First-principles data

When L12 titanium trialuminide (Pm-3m) (-2% strain applied along the [110] axis) is calculated with PET-MAD-S 1.6 (machine-learned potential), the volume is 15.3 Å³ per atom.
We ran HSE06 on TaW7 (C2/m) and found that its volume is 16.0 Å³ per atom.
When AuPdTi (I4mm) (-1% strain applied along the [110] axis) is calculated with PBEsol, the volume is 15.6 Å³ per atom.
When LuMg3Te4 (Cmmm) is calculated with PBEsol, the volume is 26.6 Å³ per atom.
We ran r2SCAN on KRbSZn (F-43m) and found that its volume is 30.2 Å³ per atom.
We ran PET-OMat-S (machine-learned potential) on CrGe6NbTa4 (P2/m) and found that its volume is 17.9 Å³ per atom.
When SnTi3 (Pmmn) (+2% strain applied along the [001] axis) is calculated with PET-MAD-S 1.6 (machine-learned potential), the volume is 18.1 Å³ per atom.
We ran OFR2 on CaCu2Ga (R-3m) and found that its volume is 18.5 Å³ per atom.
When Co6PdRu (Pmm2) is calculated with PET-OMat-S (machine-learned potential), the volume is 11.9 Å³ per atom.
Experimentally, C10HgMn2O10 (P-1) at ambient pressure has a volume of 16.19 Å³/atom (diffraction). When C10HgMn2O10 (P-1) (pressurized to 1.5 GPa) is calculated with r2SCAN+rVV10, the volume is 13.6 Å³ per atom.
When Zr2N2Te (Immm) is calculated with LDA, the volume is 18.6 Å³ per atom.
We ran r2SCAN+rVV10 on C8H10Sb2 (P2_1/c) and found that its volume is 9.9 Å³ per atom.
We ran Stillinger-Weber (force field) on Hg3S5Zn2 (R3m) and found that its volume is 22.9 Å³ per atom.
When Ba5Sn (P4/mmm) is calculated with PBEsol, the volume is 51.0 Å³ per atom.
When BaPr2Sc2O7 (I4/mmm) is calculated with PBEsol, the volume is 14.0 Å³ per atom.
We ran PBEsol on SnPtS2Te2 (Imm2) (+1% uniaxial strain along [010]) and found that its volume is 25.8 Å³ per atom.
Experiment gives unstrained Ba3Nb2O8 (R-3m) a volume of 17.29 Å³/atom (diffraction). We ran r2SCAN on palmierite-type Ba3Nb2O8 ((0001) biaxial strain, ε = -0.5%) and found that its volume is 17.3 Å³ per atom.
When Nb4Rh5V (P4/mmm) is calculated with PBEsol, the volume is 14.9 Å³ per atom.
When AgScSe2 (P-3m1) ((10-10) biaxial strain, ε = +2.25%) is calculated with r2SCAN, the volume is 22.4 Å³ per atom.
When Ta2Nb2SiC2 (R3m) (+2.4% biaxial strain in the (0001) plane) is calculated with PET-OMat-S (machine-learned potential), the volume is 14.5 Å³ per atom.
When Ni3In2 (P-3m1) is calculated with MACE-MPA-0 (machine-learned potential), the volume is 16.0 Å³ per atom.
We ran r2SCAN on Ag2CuGa2 (I4mm) and found that its volume is 15.8 Å³ per atom.
We ran PET-OMat-S (machine-learned potential) on GePt4Te5 (R-3m) and found that its volume is 22.5 Å³ per atom.
When Ga2LaNi4Y (P-6m2) is calculated with mBEEF, the volume is 17.3 Å³ per atom.